Compound	Symmetry	System	Method	Remark	Result	experimental value
CaPAs	P2_1/m, No. 11	-	HSEsol	-	theoretical band gap Eg 0.0 eV	-
MgInAlO4	Imma, No. 74	-	hybrid DFT (HSE06)	without LO-TO splitting	highest optical phonon frequency at Γ 678 cm⁻¹	-
Zn4S2SeTe	R3m	-	DFT (r2SCAN)	-	heat of formation -0.8 eV per atom	-
KTlS	P3m1	-	PBEsol+D3(BJ)	-	Debye temperature from elastic constants 153.6 K	-
Ba2YO3F	P4/nmm	-	HSEsol	-	theoretical band gap Eg 4.9 eV	-
TiWAl	P6_3/mmc, No. 194	-	DFT-PBEsol	-	stiffness matrix element C33 449.8 GPa; stiffness matrix element C44 48.21 GPa; ħω_p (directional average) 4.017 eV; in-plane Drude plasma frequency 4.325 eV; ħω_p,c 3.317 eV; ρ × λ (directional average) 13.94 10⁻¹⁶ Ω m²	-
Ni2AgCuIn2	P3m1, No. 156	-3% biaxial strain in the (11-20) plane, other dimensions held	AM05	-	mean density of states in a window of roughly ±0.2 eV centred on EF 0.448 states/eV per atom	-
ScSeF	C2/m, No. 12	+2.25% biaxial strain in the (001) plane	HSE06+D3	-	theoretical band gap Eg 2.8 eV	-
Ruddlesden-Popper Ba2SnO4	-	-1% uniaxial strain along [001]	PET-OMAD-S (machine-learned potential)	-	strain energy per atom 0.848 meV atom⁻¹; applied uniaxial stress (σ > 0 for tension) -1.639 GPa	-
H3BOF4	P-1, No. 2	at 3 GPa	HSE06+D3(BJ)	-	min. optical phonon freq. at Γ (imag. as negative) 89.02 cm⁻¹	-
BiSAt	P2_1/m, No. 11	+1.5% uniaxial strain along [100]	r²SCAN+D3(BJ)	-	lattice parameter a 7.194 Å; b 4.198 Å; lattice parameter c 7.341 Å; mass per unit volume 6.800 g/cm^3; ⟨dNN⟩ 2.878 Å; minimum first-shell coordination distance d_min of At 3.307 Å	-
AgSn	Pmma	on the lattice of AgAl	LDA (VWN)	-	mean density of states in a window of roughly ±0.2 eV centred on EF 0.307 states/eV per atom; ⟨vF⟩ 10.72 10⁵ m/s	-
Ni2AgGa2	P-3m1, No. 164	-	PET-OMat-S (machine-learned potential)	without LO-TO splitting	highest optical phonon frequency at Γ 254 cm⁻¹	-
Ir2C	Pnnm, No. 58	-	r²SCAN+rVV10	-	average volume per atom 12 A^3/atom	-
TiAl3-type NbGa3	-	+0.8% uniaxial strain along [001]	DFT (r2SCAN)	doubtful	phonon-induced electrical resistivity parallel to the basal plane at 300 K 25.12 μΩ-cm; c-axis ρe-ph at 300 K 25.80 μΩ-cm; electron-phonon coupling constant λ 0.113; mean free path le of conduction electrons at 300 K 27.92 nm	-
CaCo2GeP	I4mm, No. 107	on the lattice of SrCo2GeP	DFT (r2SCAN)	-	⟨dNN⟩ 2.405 Å; mean distance between the calcium site and the 12 closest atoms 3.240 Å	-
Mg4PdAl	I422	-	hybrid DFT (HSE06)	-	theoretical band gap Eg 0.0 eV	-
AgHg2GaS4	I-42m, No. 121	+1% biaxial strain in the (001) plane	DFT (LDA)	-	strain energy per atom 0.772 meV atom⁻¹; mean in-plane stress (negative in compression) 0.544 GPa	-
GaSb3Se4Te2	R3m, No. 160	-	rVV10	-	average volume per atom 29 A^3/atom	-
ZrWSe2Te2	P-6m2	-	rVV10	-	min. optical phonon freq. at Γ (imag. as negative) 18.36 cm⁻¹	-
Ti3S5Se	Cm, No. 8	-	hybrid DFT (HSE06)	doubtful: it includes the strain energy of another functional's geometry	heat of formation -1.4 eV per atom	-
L12 TiCo3	-	-1.2% biaxial strain in the (111) plane	DFT (LDA)	-	net spin moment 0.0 μB per atom	-
ZnO	P3m1	-	DFT-PBEsol	-	average volume per atom 12 A^3/atom	ZnO (P63mc): volume 11.90 Å³/atom (298 K, diffraction)
TaNbAsP	Pmm2	-	r²SCAN-L	-	mean density of states in a window of roughly ±0.2 eV centred on EF 0.109 states/eV per atom	-
ordered HfSi0.5Ge0.5	Amm2, No. 38	on the lattice of Ti2SiGe	DFT (r2SCAN)	-	bulk resistivity at room temperature 10 μΩ-cm	-
ordered ZnS0.8Se0.2	R3m, No. 160	-	PBEsol+U	-	average volume per atom 19 A^3/atom	-
MgZnI2	P63/mmc	-	vdW-DF3-opt2	-	theoretical band gap Eg 2.0 eV	-
HfTiN2O	I4mm	-1.6% biaxial strain in the (110) plane	DFT (r2SCAN)	-	strain perpendicular to the (110) plane 0.865 %	-
Zr2Co	I4/mcm, No. 140	-	DFT (r2SCAN)	-	mass per unit volume 7.267 g/cm^3; ⟨dNN⟩ 2.708 Å; lattice parameter a 6.296 Å; lattice parameter c 5.566 Å; avg. distance from Zr to its 15 NNs 3.165 Å	a = 6.367, c = 5.513 Å (CuAl2 type)
NaTbO2	I4_1/amd, No. 141	+0.5% biaxial strain in the (001) plane	hybrid DFT (HSE06)	-	theoretical band gap Eg 4.6 eV	-
VPtNi	P-6m2, No. 187	-	vdW-DF	-	mean density of states in a window of roughly ±0.2 eV centred on EF 0.767 states/eV per atom; ⟨vF⟩ 4.025 10⁵ m/s	-
AlB2-type ZrB2	-	-0.8% uniaxial strain along [1-100]	LAK	-	mean density of states in a window of roughly ±0.2 eV centred on EF 0.097 states/eV per atom; strain energy per atom 1.198 meV atom⁻¹; applied uniaxial stress (σ > 0 for tension) -4.501 GPa	-